Calculated properties

When phi-AgIn2 (I4/mcm) is calculated with r2SCAN (remark: doubtful: it includes the strain energy of another functional's geometry), the energy of formation is -0.04 eV/atom. We ran PBE on tetragonal ordered PbTe0.5S0.5 (P4/mmm, No. 123) (shear strain of +3.6% between the [110] and [001] directions) and found that its mean distance to the nearest neighbour is 3.160 Å, its shortest distance from S to its first shell of neighbours is 3.160 Å and its longest distance from S to its first shell of neighbours is 3.161 Å. We ran SevenNet-l3i5 (machine-learned potential) on cubic LaAgO3 (Pm-3m, No. 221) (external pressure of 10 GPa) and found that its volume is 13.1 Å³/atom. When skutterudite CoAs3 (Im-3, No. 204) (shear strain of +4.5% between the [001] and [110] directions) is calculated with r2SCAN, the mean distance to the nearest neighbour is 2.314 Å, the shortest distance from As to its first shell of neighbours is 2.303 Å and the longest distance from As to its first shell of neighbours is 2.598 Å. When GaAlO3 (R3c) is calculated with WC, the theoretical band gap is 3.85 eV. Experimentally, GaAlO3 (alloy, R-3c) has a band gap of 6.45 eV (film, XPS energy-loss onset). We ran PBE on In2PAs (R3m) and found that its lowest optical phonon at the zone centre (negative if imaginary) is 47.57 cm⁻¹. We ran PBE on AlBN2 (P-4m2) (+2% biaxial strain in the (110) plane) and found that its hole mass (harmonic mean over directions) is 0.677 m_e, its energy relative to the unstrained cell is 8.838 meV/atom and its mean in-plane stress, positive in tension is 8.536 GPa. We ran PBE on Nb4WSi (P4/mcc) (on the lattice of Nb4FeSi) and found that its density of states within about 0.4 eV of the Fermi level is 0.957 states/eV per atom. When tetragonal SrCu2O2 (I4_1/amd, No. 141) (+0.8% (001) biaxial strain) is calculated with PBE, the static permittivity is 17.5. When trigonal LaLuO2S (P3m1, No. 156) (-0.75% (0001) biaxial strain) is calculated with PBE, the lattice constant a is 3.935 Å, the density is 5.752 g/cm³, the mean distance to the nearest neighbour is 2.235 Å, the longest distance from O to its first shell of neighbours is 2.346 Å and the strain normal to the (0001) plane is 0.998 %. We ran PBE on rhombohedral Nb2MnCoSb2 (R3m, No. 160) and found that its lattice constant a is 4.241 Å, its lattice constant c is 20.57 Å, its density is 8.444 g/cm³, its mean distance to the nearest neighbour is 2.554 Å, its shortest distance from Nb to its first shell of neighbours is 2.488 Å and its longest distance from Nb to its first shell of neighbours is 2.995 Å. When CrMn2ScN (P4/mmm) is calculated with LDA (remark: doubtful), the net moment is 0.53 μB/atom.